r²SCAN gives phenacite-type Ge3N4 an average volume per atom of 12.3 Å³/atom.

HISS gives R-Nb2O5 (#12) (uniaxially strained by -2% along [001]) an average volume per atom of 13.5 Å³/atom. When unstrained Nb2O5 (C2/m) is measured, the volume is 14.64 Å³/atom (diffraction).

r2SCAN+D4 gives AlAs (#205) an average volume per atom of 20.9 Å³/atom. As measured, AlAs (F-43m) has a volume of 22.67 Å³/atom (diffraction).

r²SCAN predicts that Sc2AgGa3 (#25) (16 GPa) has an average volume per atom of 15.7 Å³/atom.

LDA gives InAlS3 (#12) an average volume per atom of 21.9 Å³/atom.

HSE predicts that BaSrCa2Sb2O (I4mm) (-2.4% biaxial strain in the (001) plane) has an average volume per atom of 28.4 Å³/atom.

PET-MAD-S 1.6 (machine-learned potential) predicts that Ag2AlAsS4 (#1) ((001) plane strained biaxially by +1.6%) has an average volume per atom of 22.3 Å³/atom.

GGA-PBEsol predicts that RbCdAsF6 (#149) has an average volume per atom of 19.0 Å³/atom.